First-principles data

| Crystal | Space group | Case | Theory | Remark | Result | lab value |
|---|---|---|---|---|---|---|
| rhombohedral Bi2PbS4 | R-3m, #166 | - | SCAN | - | electron band mass 0.23 m0 | - |
| monoclinic VSb2Se4 | C2/m, #12 | - | EV93 | - | max. atomic spin moment ms 2.548 μB | - |
| trigonal Fe3La2(10-10) | P-3m1, #164 | 7.0 Å thick | HISS | - | near-Fermi-level density of states (DOS, window half-width ≈ 0.2 eV) 0.427 states/eV per atom; spin polarisation near the Fermi level -0.20 %; max. atomic spin moment ms 2.815 μB | - |
| CaIn6Sn | P4/mmm | neutral In vacancy (site 1 of 2), 32-atom cell | r2SCAN meta-GGA | - | near-Fermi-level density of states (DOS, window half-width ≈ 0.4 eV) 0.427 states/eV per atom | - |
| hexagonal AlCo3Zr2 | P63/mmc, #194 | - | optB86b-vdW | doubtful: the average over energy may be far from the value at the Fermi level itself, and can even change the other way | near-Fermi-level density of states (DOS, window half-width ≈ 0.4 eV) 0.966 states/eV per atom | - |
| KCrS2 | P-3m1 | - | HSE06 hybrid DFT | - | cell volume per atom 20.6 A^3/atom | KCrS2 (R-3m): volume = 19.99 Å³/atom (diffraction) |
| monoclinic Sb3Te2Se2 | C2/m, #12 | - | optB88-vdW | doubtful: it includes the strain energy of another functional's geometry | E_f -0.13 eV atom⁻¹ | - |
| trigonal titanium disilicide | P3212, #153 | Ta incorporated on the Ti sublattice (Ta_Ti), substitution level 1/9 | HSE06 hybrid DFT | - | near-Fermi-level density of states (DOS, window half-width ≈ 0.4 eV) 0.292 states/eV per atom | - |